perovskite potassium vanadium trifluoride in Pm-3m
functional: HSE
calculated Eg^dir: 3.86 eV

C10H14BrN3O2 in Cc
functional: HSE
calculated Eg^dir: 3.61 eV
calculated SOC-corrected band gap: 3.56 eV

In2SiF6 in P6_3mc
functional: HSE
calculated Eg^dir: 4.66 eV
calculated SOC-corrected band gap: 4.63 eV

CaBi2Al2O7 in R32
functional: HSE
calculated Eg^dir: 4.64 eV
calculated SOC-corrected band gap: 4.46 eV
calculated min. direct gap (incl. SOC): 4.50 eV

AgAu2PS4 in I222
functional: HSE
calculated Eg^dir: 2.20 eV
calculated SOC-corrected band gap: 1.90 eV
calculated min. direct gap (incl. SOC): 2.05 eV

ilmenite-type calcium stannate
functional: HSE
calculated Eg^dir: 5.07 eV
calculated SOC-corrected band gap: 4.80 eV
calculated min. direct gap (incl. SOC): 5.07 eV
experimental value: band gap 4.4 eV (powder, optical absorption)

La6US12 in R-3
functional: HSE
calculated Eg^dir: 2.08 eV
calculated SOC-corrected band gap: 1.78 eV
calculated min. direct gap (incl. SOC): 1.83 eV

C13H9Fe2NO6S in P-1
functional: HSE
calculated Eg^dir: 3.36 eV
calculated SOC-corrected band gap: 3.34 eV

ordered CuI0.5Cl0.5 in I-42d
functional: HSE
calculated Eg^dir: 2.54 eV
calculated SOC-corrected band gap: 2.44 eV
calculated min. direct gap (incl. SOC): 2.44 eV

AgBr7 in P-1
functional: HSE
calculated Eg^dir: 2.26 eV
calculated SOC-corrected band gap: 2.05 eV

Rb2Mg2InCl7 in I4/mmm
functional: HSE
calculated Eg^dir: 5.13 eV
calculated SOC-corrected band gap: 4.98 eV

Ca(NH2)2 in P21/c
functional: GW (G0W0 from r²SCAN)
calculated Eg^dir: 5.80 eV
Z_VBM: 0.79
CBM quasiparticle weight Z: 0.85